HSE06 hybrid DFT predicts that Cs4Rb4ZnHgBi4 (space group C2/m) (at 0.5 GPa) has an atomic volume of 52.6 Å³/atom.
DFT (PBEsol) gives Mo3Ta4 (space group C2/m) (remark: without LO-TO splitting) an ω_max(Γ) of 246 cm-1.
DFT-LDA predicts that LiBSe2 (space group I-42d) has an atomic volume of 16.9 Å³/atom.
HSE06+D3(BJ) gives C10H4N2S2 (space group P21/c) (+2% biaxial strain in the (010) plane) a computed band gap of 2.74 eV.
DFT (PBEsol) gives CuAl3As2Te2 (space group P-4m2) a min. optical phonon freq. at Γ (imag. as negative) of 48.17 cm-1.
DFT (PBEsol) predicts that MnMgSi (space group P4/nmm) has a magnetic moment of 0.56 μB per atom.
DSH gives RhKSe2 (space group R-3m) (+2% uniaxial strain along [0001]) a computed band gap of 1.96 eV.
MACE-MPA-0 (machine-learned potential) predicts that Ga3Co6Fe (space group P21/m) has a ΔE_f of -0.15 eV atom⁻¹.
r2SCAN meta-GGA predicts that a sheet of ScSb3Se4Te2 (+2% uniaxial strain in its plane, at right angles to a shortest lattice vector) (remark: doubtful) has a conduction band minimum below the vacuum level of 4.77 eV.
DD-RSH-CAM gives NbHf2AlO8 (space group I-4m2) (-1.6% biaxial strain in the (001) plane) a computed band gap of 5.19 eV.
r2SCAN meta-GGA gives GaFe6Ge (space group P-6m2) (-1% biaxial strain in the (0001) plane) a lattice parameter a of 5.118 Å, a length of lattice vector c of 4.246 Å, a ρ of 8.231 g/cm³, a mean NN distance of 2.488 Å, a minimum first-shell coordination distance d_min of Ge of 2.560 Å and a maximum distance from Ge to its first-shell neighbors of 2.618 Å.
Measurements on unstrained In2CdS4 (Fd-3m) find a band gap of 2.2 eV (single crystal, 0 K, electrical measurements). HSE06+D3 predicts that In2CdS4 (space group R-3m) (on the lattice of CdBi2S4) has a computed band gap of 1.58 eV.